First-principles data

crystal, space group, functional, mean atomic volume [Å³/atom], experimental value
monoclinic K3NaS4O10, "Pm, #6", PBEsol, 16.6, -
orthorhombic LaAlO3, "Imma, #74", r2SCAN, 10.9, LaAlO3 (Pm-3m): volume = 11.08 Å³/atom (diffraction)
hexagonal TiS, "P-6m2, #187", vdW-DF2, 16.2, TiS (R-3m): volume = 14.86 Å³/atom (diffraction)
orthorhombic ordered W0.25Mo0.75, "Cmmm, #65", PBEsol, 15.4, -